Calculated properties

In the lab, Al2O3 (R-3c) shows a = 4.758, c = 12.991 Å (sapphire, 298 K). With GGA-PBE, we obtain for corundum (Al2O3) an a-axis length of 4.809 Å and a unit cell dimension c of 13.12 Å. Calculations on a Sn substitutional on Nb (Sn_Nb) in tetragonal HfTaNbC3 (I4mm, No. 107) (1 in 5) with r²SCAN yield an a-axis length of 3.215 Å, a unit cell dimension c of 13.59 Å, an average distance from the dopant site to its 6 nearest neighbors of 2.295 Å and a relative variation of the volume per atom of 1.188 %. When InGaO3 (P63/mmc) is measured, a = 3.31, c = 12.039 Å (diffraction). Calculations on hexagonal InGaO3 (P63/mmc) with GGA-PBEsol yield an a-axis length of 3.327 Å, a unit cell dimension c of 12.04 Å, a density of 6.688 g/cm³, a ⟨dNN⟩ of 1.990 Å and a shortest interatomic contact of 1.921 Å. As measured, Mn3Ir (L12 (AuCu3 type), Pm-3m) has a density of 11070 kg/m³. With GGA-PBE, we obtain for hexagonal Mn3Ir (P63/mmc, No. 194) an a-axis length of 5.166 Å, a unit cell dimension c of 4.042 Å, a density of 12.69 g/cm³, a ⟨dNN⟩ of 2.460 Å and a shortest interatomic contact of 2.425 Å. Calculations on trigonal Hf3CN2 (P-3m1, No. 164) (under +0.8% of biaxial strain in the (0001) plane ({111} on the underlying cubic axes)) with GGA-PBE yield an a-axis length of 3.274 Å and a unit cell dimension c of 7.880 Å. Calculations on trigonal Pt2Si (P31m, No. 157) with GGA-PBEsol yield an a-axis length of 6.489 Å and a unit cell dimension c of 3.546 Å. With GGA-PBE, we obtain for a Sn substitutional on As (Sn_As) (8-fold site) in tetragonal CsCu4As3 (P4/mmm, No. 123) (1 in 12) an a-axis length of 4.172 Å, a unit cell dimension c of 10.08 Å, an average distance from the dopant site to its 8 nearest neighbors of 2.732 Å and a relative variation of the volume per atom of 2.083 %. With GGA-PBE, we obtain for an Al substitutional on Si (Al_Si) (site 3 of 3) in trigonal TaSiC2 (P3m1, No. 156) (16.7% Al) an a-axis length of 3.248 Å, a unit cell dimension c of 16.54 Å, an average distance from the dopant site to its 4 nearest neighbors of 1.999 Å and a relative variation of the volume per atom of 1.257 %.